Calculated properties

compound, symmetry, case, functional, remark, result, expt.
Sb2 Se2 Te1, "R3m, no. 160", under uniaxial strain of -1% in the [0001] direction, LDA, -, volume 27 A^3/atom, unstrained Sb2 Se2 Te1 (R3m): volume 28.79 Å³/atom (diffraction)
ordered In0.25Al0.25Ga0.5Sb, "Amm2, no. 38", -, r²SCAN, -, hole effective mass (harmonic mean over directions) 0.079 m_0, -
As1 Ga3 Sb2, "P3m1, no. 156", at 2 GPa, r²SCAN, -, volume 26 A^3/atom, -
Ag1 Cd1 Cu1 Se4 Si1, "I-4, no. 82", -, WC, -, electron band mass 0.07 m_0, -
NaIBr2, R-3m, -, GGA-PBEsol, doubtful, static dielectric constant 8, -
Co1 Pt8, "I4/mmm, no. 139", -, SevenNet-0 (machine-learned potential), -, minimum optical phonon frequency ω_min at the Γ point (imaginary modes negative) 48.33 cm⁻¹, -
Fe2 W1 Zr1, "P4/mmm, no. 123", -, EAM (force field), -, elastic constant C44 101.1 GPa; Voigt-Reuss-Hill Poisson ratio ν_VRH 0.302; longitudinal wave velocity of the polycrystalline aggregate 5.201 km/s; transverse elastic wave velocity in the polycrystal 2.769 km/s; elastic-constant Debye temperature T_D 379.0 K, -
Ir2 Li1 Zr1, "P4/mmm, no. 123", -, HSE, -, formation enthalpy -0.6 eV/atom, -
Sn3Ge8Pb, P3m1, -2.25% biaxial strain in the (11-20) plane, MACE-MPA-0 (machine-learned potential), without LO-TO splitting, maximum zone-center phonon frequency (no LO-TO splitting) 240 cm⁻¹, -
Al1 Ni3 Ti2, "P4/mmm, no. 123", -, AM05, -, volume 13 A^3/atom, -
ordered RhAsSe0.5S0.5, "P21, no. 4", -, r²SCAN, doubtful, hole effective mass (harmonic mean over directions) 0.392 m_0, -
Pt3 S2 Se2 Te2, "Cm, no. 8", -, GGA-PBEsol, -, elastic-constant Debye temperature T_D 238.2 K, -
SrSb2SnO6, R3, "+4.5% uniaxial strain along [0001], other dimensions held", evGW@r2SCAN, -, calculated band gap 5.5 eV, -
monoclinic Cu2SiS3, "Cc, no. 9", under uniaxial strain of +2.4% in the [001] direction, r²SCAN, -, lattice parameter along the a axis 6.317 angstrom; b-axis length 11.01 angstrom; c-axis lattice parameter 6.440 angstrom; mass density 3.954 g/cm^3; average distance from each atom to its closest neighbor 2.181 angstrom; shortest S–neighbor distance in the first coordination shell 2.100 angstrom, "Cu2SiS3 (low-temperature form, Cc): a = 5.29, c = 10.156 Å (298 K, on the paper's own axes); unstrained Cu2SiS3 (low-temperature, Cc): density 3.63 g/cm³"
Hf1 Nb1 Ni1 Si3, "Amm2, no. 38", -, HSE, -, minimum optical phonon frequency ω_min at the Γ point (imaginary modes negative) 122.6 cm⁻¹, -
ordered LiIn0.5Al0.5Se2, "I-4, no. 82", -, LDA, -, formation enthalpy -1.0 eV/atom, -
Al9 Ti2 Y1, "P-3m1, no. 164", -, PET-OMAD-S (machine-learned potential), -, "Hill shear modulus 60.36 GPa; Young's modulus (Voigt–Reuss–Hill average) 148.1 GPa; maximum phonon frequency at Γ (simulation cell) 354.6 cm⁻¹; energy of mixing ΔE_mix (reference states: YAl3 and TiAl3, both in space group Pm-3m) 22.05 meV atom⁻¹; Voigt-Reuss-Hill Poisson ratio ν_VRH 0.226; longitudinal wave velocity of the polycrystalline aggregate 6.900 km/s", -
Ag5 Al1, "P-62m, no. 189", -, PET-OMat-S (machine-learned potential), -, volume 17 A^3/atom, -
Al2 Mo1 Zn1, "I-4m2, no. 119", -, HSE, doubtful: it includes the strain energy of another functional's geometry, formation enthalpy -0.3 eV/atom, -
ReCrB2, Amm2, -, r²SCAN, -, lattice parameter along the a axis 2.975 angstrom; b-axis length 2.994 angstrom; c-axis lattice parameter 8.187 angstrom; mass density 11.84 g/cm^3; average distance from each atom to its closest neighbor 2.011 angstrom, -
Ag1 Sc4 Zr1, "P4/mmm, no. 123", -, GGA-PBEsol, -, minimum optical phonon frequency ω_min at the Γ point (imaginary modes negative) 63.05 cm⁻¹; ab-plane electron-phonon resistivity at 300 K 67.26 uOhm cm; c-axis electron-phonon resistivity at 300 K 125.1 uOhm cm; electron-phonon coupling constant λ 0.628; electronic MFP λ_e (T = 300 K) 2.089 nm, -
1T-TaSe2, P-3m1, "+2% uniaxial strain along [1-100], other dimensions held", LDA, -, calculated band gap 0.0 eV, "unstrained TaSe2 (P63/mmc): band gap 0 eV (a metal, no gap)"
Pt5AlSi, P4/mmm, -, MS-PBEl, -, average DOS within approximately ±0.2 eV of the Fermi level 0.438 states/eV per atom, -
S1 Sn1 Te1, "C2/m, no. 12", -, PBEsol+SOC, -, average DOS within approximately ±0.2 eV of the Fermi level 0.222 states/eV per atom, -